Calculated properties

Measurements on unstrained SiO2 (P3221) find a volume of 12.56 Å³/atom (diffraction). PBEsol predicts that SiO2 (I41/amd) (-0.8% uniaxial strain along [100]) has a cell volume per atom of 8.6 A^3/atom.
PBE+U gives Ag6FeO4 (P63mc) a maximum site-projected spin moment of 4.120 μ_B.
HSE06 gives cesium gold sulfide (Cs$_4$Au$_6$S$_5$) (P31m) a calculated energy band gap of 3.20 eV.
PET-OMAD-S (machine-learned potential) predicts that the Nb-Mo-Ir-Pt compound Nb$_2$Mo$_4$IrPt (Pm) has a cell volume per atom of 15.7 A^3/atom.
RPBE gives a two-dimensional crystal of Sb$_2$Se$_3$ an ionization potential (IP) of 5.03 eV.
LDA gives Co7Ge2Si2 (P3m1) a magnetization M of 0.10 μ_B/atom.
TPSS predicts that collapsed tetragonal CaFe$_2$As$_2$ (I4/mmm) ((110) biaxial strain, ε = -0.8%) has an average DOS within approximately ±0.2 eV of the Fermi level of 0.486 states/eV per atom, an E$_{strained}$ − E$_{unstrained}$ of 1.357 meV/atom and a mean biaxial stress (tension positive) of -1.619 GPa.
PBEsol gives scandium indium nitride (Sc$_5$InN$_6$) (P2/m) a directional harmonic mean hole mass ⟨1/m$_h$*⟩⁻¹ of 0.431 m_0.
LDA gives a two-dimensional crystal of bismuth selenide (Bi$_2$Se$_3$) (both in-plane lattice constants changed by +3%) a wavenumber of the lowest-lying optical phonon at the Brillouin zone centre (negative if imaginary) of 41.16 cm-1.
PBE gives Y$_3$C$_2$I (P$\bar{3}$m1) a cell volume per atom of 21.0 A^3/atom.
r2SCAN gives titanium niobium nitride (TiNbN$_2$) (I4$_1$/amd) a theoretical density of 6.896 g/cm^3, a mean nearest-neighbor separation of 2.131 Å, a length of lattice vector a of 4.333 Å, a cell length c of 8.659 Å and a closest interatomic contact involving niobium of 2.167 Å.
rev-vdW-DF2 gives TiPtS2Se2 (P-3m1) a length of lattice vector a of 3.584 Å, a cell length c of 10.96 Å, a theoretical density of 6.336 g/cm^3, a mean nearest-neighbor separation of 2.486 Å, a shortest center-to-vertex distance in the S coordination polyhedron of 2.472 Å and a longest S–neighbour distance in the first coordination sphere of 2.472 Å.
PET-OMat-S (machine-learned potential) gives the Al-Ta-Co compound Al$_2$TaCo$_3$ (Cm) a Hill shear modulus of 62.25 GPa, a Hill-averaged Young's modulus of 166.0 GPa, a ν$_H$ of 0.334, an isotropic aggregate V$_P$ of 5.330 km s⁻¹, a S-wave velocity of the polycrystalline material of 2.663 km s⁻¹ and a Debye characteristic temperature from elastic data of 378.5 K.
r2SCAN predicts that CaGa2As2 (R-3m) (+2% uniaxial strain along [11-20]) has a wavenumber of the lowest-lying optical phonon at the Brillouin zone centre (negative if imaginary) of 74.79 cm-1.
PET-OMAD-S (machine-learned potential) gives a two-dimensional crystal of GeSe (-1.6% in-plane uniaxial strain perpendicular to the shortest lattice vector) an E$_{strained}$ − E$_{unstrained}$ of 1.451 meV/atom and a uniaxial stress as force per unit width (positive for tension) of -0.534 N/m.
PET-MAD-S 1.6 (machine-learned potential) gives scandium yttrium nitride (Sc$_4$YN$_5$) (R$\bar{3}$m) a wavenumber of the lowest-lying optical phonon at the Brillouin zone centre (negative if imaginary) of 117.2 cm-1.
PBE+U predicts that barium iron oxide (Ba$_2$FeO$_3$) (C2/c) has a magnetization M of 0.00 μ_B/atom.
PET-OMAD-S (machine-learned potential) predicts that potassium hafnium fluoride (K$_2$HfF$_6$) (C2/c) ((001) biaxial strain, ε = +1%) has an E$_{strained}$ − E$_{unstrained}$ of 0.682 meV/atom and a mean biaxial stress (tension positive) of 0.747 GPa.
LDA predicts that manganese selenide (MnSe) (P6$_3$/mmc) has a maximum site-projected spin moment of 4.137 μ_B.
PBE predicts that cadmium zinc sulfide (CdZn$_2$S$_3$) (P3m1) (+2.4% biaxial (0001) strain at constant perpendicular cell length) has an E$_{strained}$ − E$_{unstrained}$ of 9.881 meV/atom and a mean biaxial stress (tension positive) of 3.091 GPa.
Experiment gives unstrained Ba2ZnWO6 (Fm-3m) a volume of 13.37 Å³/atom (diffraction). PET-MAD-S 1.6+D3(BJ) (machine-learned potential) predicts that double perovskite Ba$_2$ZnWO$_6$ (under uniaxial strain of +1.2% in the [110] direction) has a cell volume per atom of 13.3 A^3/atom.
PBE+U predicts that barium cadmium chromium oxide (BaCd$_2$Cr$_6$O$_{12}$) (P$\bar{6}$) has a magnetization M of 0.86 μ_B/atom.
PBEsol gives tantalum gallium phosphide (TaGaP) (P$\bar{6}$2m) (+1.5% uniaxial deformation along [0001], cell otherwise fixed) a mean nearest-neighbor separation of 2.590 Å, a shortest center-to-vertex distance in the P coordination polyhedron of 2.527 Å and a longest P–neighbour distance in the first coordination sphere of 2.726 Å.
PBEsol gives B2 NiAl (Pm$\bar{3}$m) (sheared by +3% between the [110] and [001] axes) a mean nearest-neighbor separation of 2.447 Å, a shortest center-to-vertex distance in the Al coordination polyhedron of 2.447 Å and a longest Al–neighbour distance in the first coordination sphere of 2.518 Å.